Within GGA-PBE, a Li_Zn center in Zn4SnSiO8 (I-4) (1 out of 8) is found to have a net spin moment of the cell of 1 μB and a largest spin moment on one atom of 0.124 μB. Within SevenNet-0 (machine-learned potential), the (001) surface of ZrSi2 (Cmcm) (9.1 Å film) is found to have a surface energy of 1.7 J/m². In the lab, SnO (P4/nmm) shows an electron affinity of 3.8 eV (printed film about 4 nm thick, UPS). Within HSE, a sheet of SnO (Pmn21) (2 layers) is found to have an electron affinity of 2.8 eV. Experimentally, bulk GaAs (zincblende, F-43m) has a band gap of 1.43 eV. Within HSEsol, the (110) facet of GaAs (8.0 Å slab) is found to have a calculated smallest direct gap of 1.992 eV. MoWMn2Co4P4 (Pm) was studied in GGA-PBE, where its density of states within about 0.4 eV of the Fermi level equals 0.748 states/eV per atom, its spin polarisation near the Fermi level equals 3.33 % and its largest spin moment on one atom equals 2.733 μB. Within revPBE+D3(BJ), a Cd_Ga center in corundum-type Ga2O3 (25% Cd-doped) is found to have a net spin moment of the cell of 1 μB and a largest spin moment on one atom of 0.176 μB. Within GGA-PBEsol, zinc-blende BeS (F-43m) is found to have a static permittivity of 7. Within vdW-DF-cx, Zr4CuHg (P4/mmm) is found to have a density of states within about 0.2 eV of the Fermi level of 0.842 states/eV per atom. The (111) facet of IrAl3 (Pm-3m) (13.3 Å slab) was studied in GGA-PBEsol (remark: doubtful: the k-mesh, or the interpolation on it, may be too coarse), where its surface energy equals 1.1 J/m². When PtAs2 (Pa-3) is measured, the volume is 17.70 Å³/atom (diffraction). sperrylite (PtAs2) was studied in PET-OMAD-S (machine-learned potential), where its volume equals 18 Å³ per atom. Within PET-OMat-S (machine-learned potential), YCoC2 (Amm2) is found to have an energy of formation of -0.4 eV per atom. Within PET-OMat-S (machine-learned potential), MgZnSnGeN4 (P1) is found to have a transverse speed of sound in a polycrystal of 3.714 km/s and an elastic Debye temperature of 522.8 K.